Computed values

CsLa₂Te₅Y₂ (space group P6₃/mmc) by r²SCAN+rVV10 => volume 34.6 Å³ per atom
Hf2Zr4Fe9Co3 (space group P-3m1) by r2SCAN => largest atomic moment 2.57 μB, magnetisation 0.93 T, size of the spin polarisation at Fermi level 11 %, lead of parallel spins over the best other order 67 meV per magnetic atom
C₈CsHf₈P₄Se₈Ta₈ (space group P6̄m2) by r2SCAN => shear modulus 30 GPa, Young's modulus 76 GPa
Co₃FeSc₂ (space group R3̄m) by r2SCAN => density 6.42 g/cm³, energy above competing phases -7 meV/atom, cohesive energy 4.76 eV/atom, states at Fermi level 0.64 per eV per atom
ScPO4 (space group I41/a) by r2SCAN => density 4.04 g/cm³, energy above competing phases 107 meV/atom, cohesive energy 6.19 eV/atom [experiment: ScPO4 (tetragonal, I41/amd): density 3.7 g/cm³]
hexagonal MoTe₂ by r²SCANh => calculated least direct gap 1.49 eV, calculated band gap with spin-orbit coupling 1.35 eV, density 7.27 g/cm³ [experiment: smallest direct gap 1.03 eV (room-temperature photoluminescence), band gap 0.83 eV (2H hexagonal), density 7780 kg/m³]
B₄PrRh₄ (space group P4₂/nmc) by r2SCAN => energy of formation -0.58 eV per atom
BMn₂ (space group Cmcm) by r2SCAN => largest atomic moment 3.09 μB, magnetisation 0.00 T, size of the spin polarisation at Fermi level 0.00 %, lead of parallel spins over the best other order -193 meV per magnetic atom
Tl2Se2O7 (space group C2/c), (310) surface by r²SCAN+rVV10 => surface energy 0.28 J/m²
Li₁₂Nb₄O₁₇ (space group Cm) by HSE06 => calculated band gap 5.20 eV
Zr3Fe4Ge2Si2 (space group Immm) by r2SCAN => net moment 0.00 μB per atom
BC₇ (space group P6₃/mmc) by r²SCAN+D4 => volume 8.7 Å³ per atom
Cu4Ga3AlTe8 (space group P-4) by r²SCAN+rVV10 => volume 26.9 Å³ per atom
HgMnO₁₂Te₃ (space group P2) by r²SCAN+U => bulk modulus 76 GPa
(101̄2) CdMg₂O₃ surface (space group P3̄m1) by r2SCAN => surface energy 0.88 J/m²
Ir₂S₄Zn (space group Fd3̄m) by r2SCAN => density 7.69 g/cm³, energy above competing phases 3 meV/atom, cohesive energy 4.57 eV/atom